At the r2SCAN meta-GGA level, Ag<sub>2</sub>PdCl<sub>5</sub> [P-1] shows a formation enthalpy of -0.63 eV atom⁻¹.
According to r2SCAN meta-GGA, Cs<sub>2</sub>SrGe<sub>4</sub> [I-4] has a formation enthalpy of -0.33 eV atom⁻¹.
At the r2SCAN+rVV10 level, Rb<sub>2</sub>AgFeBr<sub>6</sub> [I4/m] shows a formation enthalpy of -1.19 eV atom⁻¹.
At the r2SCAN meta-GGA level, EuMg(CO<sub>3</sub>)<sub>2</sub> [R-3c] shows a formation enthalpy of -2.29 eV atom⁻¹.
According to r2SCAN meta-GGA, ThNi9Si4 [Ima2] has a formation enthalpy of -0.53 eV atom⁻¹.
According to DFT (PBEsol), BaSiH2 [Pnma] has a formation enthalpy of -0.38 eV atom⁻¹.
According to r2SCAN+U, AlCrF<sub>5</sub> [C2/m] has a formation enthalpy of -3.32 eV atom⁻¹.
According to r2SCAN+rVV10, Ag3AsS3 [R3c] has a formation enthalpy of -0.15 eV atom⁻¹. When it is measured, the formation enthalpy is -111.3 kJ/mol, or -0.1648 eV/atom (powder, 298 K, high-temperature reaction calorimetry).
At the HSE06 hybrid DFT level, PbAl2O(BO3)2 [R32] shows a formation enthalpy of -2.56 eV atom⁻¹.
According to DFT (PBE), Cs2SrSn4 [P63mc] has a formation enthalpy of -0.36 eV atom⁻¹.
According to HSE06+D3, CdInGaS<sub>4</sub> [R3m] has a formation enthalpy of -0.71 eV atom⁻¹.
At the r2SCAN meta-GGA level, Cu<sub>2</sub>GeSe<sub>3</sub> [Pmm2] shows a formation enthalpy of -0.23 eV atom⁻¹. Experiment gives Cu2GeSe3 (Cc) a formation enthalpy of -173.9 kJ/mol (powder, 298 K, EMF with a solid Cu+ electrolyte).
At the r2SCAN meta-GGA level, Ni<sub>3</sub>CuH<sub>2</sub> [Cmmm] shows a formation enthalpy of 0.02 eV atom⁻¹.
According to r2SCAN+U, MnFeF<sub>6</sub> [P4/mmm] has a formation enthalpy of -2.66 eV atom⁻¹.
At the r2SCAN+D4 level, Bi4GeS7 [P-3m1] shows a formation enthalpy of -0.37 eV atom⁻¹.
At the r2SCAN+rVV10 level, SrRhP [P63/mmc] shows a formation enthalpy of -1.03 eV atom⁻¹.
At the DFT (PBE) level, ScMnGe [P-62m] shows a formation enthalpy of -0.55 eV atom⁻¹.
According to r2SCAN meta-GGA, FeZr<sub>2</sub>S<sub>4</sub> [Cm] has a formation enthalpy of -1.51 eV atom⁻¹.
At the r2SCAN+rVV10 level, rhombohedral Na₂CeCl₆ [R-3, No. 148] shows a formation enthalpy of -2.22 eV atom⁻¹.
At the r2SCAN+rVV10 level, HgHfS<sub>2</sub> [R-3m] shows a formation enthalpy of -1.31 eV atom⁻¹.
According to r2SCAN meta-GGA, Na<sub>4</sub>CoH<sub>6</sub> [Im-3m] has a formation enthalpy of -0.20 eV atom⁻¹.
According to DFT (PBEsol), KMnF<sub>4</sub> [P2<sub>1</sub>/c] has a formation enthalpy of -2.61 eV atom⁻¹.
At the r2SCAN+rVV10 level, Cs<sub>2</sub>TeI<sub>6</sub> [P-3m1] shows a formation enthalpy of -0.92 eV atom⁻¹.
At the r2SCANh level, Li<sub>2</sub>ZnO<sub>2</sub> [Fdd2] shows a formation enthalpy of -1.84 eV atom⁻¹.
According to r2SCAN+rVV10, tetragonal CsPbI<sub>3</sub> has a formation enthalpy of -1.16 eV atom⁻¹. In experiments on CsPbI3 (Pnma), the formation enthalpy is -538.9 kJ/mol, or -1.117 eV/atom (solution calorimetry in DMSO).
According to r2SCAN meta-GGA, TaCrGe [P4/nmm] has a formation enthalpy of -0.21 eV atom⁻¹.
According to DFT (PBE), CoFeO<sub>3</sub> [R-3] has a formation enthalpy of -1.09 eV atom⁻¹.
According to DFT (PBE), InGaS<sub>3</sub> [Cmc2<sub>1</sub>] has a formation enthalpy of -0.45 eV atom⁻¹.
According to r2SCAN meta-GGA, Li<sub>3</sub>Ru<sub>5</sub>Si<sub>2</sub> [R-3m] has a formation enthalpy of -0.13 eV atom⁻¹.
At the r2SCAN meta-GGA level, VMnB<sub>4</sub> [P6/mmm] shows a formation enthalpy of -0.55 eV atom⁻¹.
According to HSE06 hybrid DFT, Lu2Hf5O13 [P1] has a formation enthalpy of -3.63 eV atom⁻¹.
At the r2SCAN meta-GGA level, Li3RuZn2 [P4/mmm] shows a formation enthalpy of -0.05 eV atom⁻¹.